Computed values

At the PET-OMat-S (machine-learned potential) level, CsCu$_{2}$I$_{3}$ (space group Cmcm) shows a min. optical phonon freq. at Γ (imag. as negative) of -38.19 1/cm.

According to HSEsol, Na4Mn4PAs3 (space group Pmm2) (no spin) has a theoretical E$_{gap}$ of 0.00 eV.

According to SevenNet-l3i5 (machine-learned potential), ScTaS2 (space group P-3m1) has a formation energy per atom of -1.15 eV atom⁻¹.

At the PET-OMat-S (machine-learned potential) level, Fe$_{2}$CoPtB$_{2}$ (space group Pma2) shows a min. optical phonon freq. at Γ (imag. as negative) of -125.2 1/cm.

As measured, SrTiO3 (Pm-3m) has a band gap of 3.2 eV (powder, photoelectrochemical photocurrent spectrum). According to GW (G0W0 from PBE), cubic SrTiO3 (space group Pm-3m) has a theoretical E$_{gap}$ of 3.19 eV.

At the PBE+U level, MnPdPt2O6 (space group Cmmm) shows an a of 7.211 angstrom, a cell length b of 10.13 angstrom and a cell parameter along the c axis of 3.210 angstrom.

Experiment gives ZnTe (F-43m) a band gap of 2.26 eV (298 K). According to PBE, zinc telluride (space group F$\bar{4}$3m) has a theoretical E$_{gap}$ of 1.07 eV.

At the PBEsol level, Zr2Te3 (space group R-3) (+1% uniaxial strain along [0001]) shows a density of electronic states g(E) within roughly 0.2 eV on either side of the Fermi level of 0.474 states/eV per atom, a strain energy E$_{s}$ of 0.387 meV per atom and a uniaxial normal stress (compression negative) of 0.606 GPa.

At the PBEsol level, Ga$_{2}$AlN$_{3}$ (space group Cm) (uniaxial [100] strain of +1.5%) shows an electron effective mass of 0.21 m_0.

According to HSE06, Sc$_{2}$ZnSnO$_{6}$ (space group P$\bar{6}$m2) has a theoretical E$_{gap}$ of 1.69 eV.

At the PET-OMat-S (machine-learned potential) level, Fe$_{3}$CdSn (space group R3m) shows a formation energy per atom of 0.14 eV atom⁻¹.

At the MACE-MPA-0 (machine-learned potential) level, HfNb$_{3}$ (space group P2/m) shows a cell volume per atom of 19.2 Å³ per atom.

According to PBEsol, rock-salt cerium monotelluride (-0.75% (001) biaxial strain) has a net magnetization of 0.42 μB/atom.

According to r2SCAN, a 2D slab of cobalt chloride has a min. optical phonon freq. at Γ (imag. as negative) of 157.8 1/cm.

At the MACE-MPA-0 (machine-learned potential) level, Zr2GeSiO8 (space group I-4) (-3.6% uniaxial strain along [001]) shows a cell volume per atom of 10.4 Å³ per atom.

According to PBE, PbBrI (space group F$\bar{4}$3m) (under 4 GPa pressure) has a cell volume per atom of 34.2 Å³ per atom.